Computed values

[PBE] ordered W0.75Mo0.25O3 (space group P4mm, No. 99), +1.6% biaxial strain in the (001) plane: theoretical direct gap Eg,dir = 0.168 eV
[r2SCAN+rVV10] orthorhombic CsPbBr3 (space group Pnma, No. 62), -1% uniaxial strain along [100]: theoretical direct gap Eg,dir = 3.344 eV
[GW (G0W0@PBEsol)] HfNiSi (space group F-43m), +2.25% uniaxial strain along [001]: theoretical direct gap Eg,dir = 1.752 eV
[GFN1-xTB (tight binding)] ordered W0.75Mo0.25S2, 2D sheet, -1% uniaxial strain in its plane, at right angles to a shortest lattice vector: theoretical direct gap Eg,dir = 2.009 eV
[GW (G0W0@PBE)] ordered AlAs0.5Sb0.5 (space group R3m, No. 160), +2% uniaxial strain along [11-20]: theoretical direct gap Eg,dir = 1.115 eV
[HSE03] InGaAlP3 (space group P3m1, No. 156): theoretical direct gap Eg,dir = 1.805 eV
[mBJ] ordered Ge0.5Sn0.5Se (space group P4mm, No. 99): theoretical direct gap Eg,dir = 0.598 eV
[vdW-DF-cx] NbO2F (space group Amm2): theoretical direct gap Eg,dir = 1.998 eV; vs measured: NbO2F (alloy, Pm-3m): band gap 3.2 eV
[HSE06@PBE] K4ZnP2 (space group R-3m, No. 166), +1% biaxial strain in the (0001) plane, other dimensions held: theoretical direct gap Eg,dir = 1.709 eV
[r²SCAN] ZrSe2, 2D sheet: theoretical direct gap Eg,dir = 1.459 eV
[PBE] Pb2ZrTiO6 (space group P4mm, No. 99), +1% uniaxial strain along [110]: theoretical direct gap Eg,dir = 2.901 eV
[r²SCAN] cubic Ba2BiSbO6, +2.4% biaxial strain in the (001) plane, other dimensions held: theoretical direct gap Eg,dir = 3.176 eV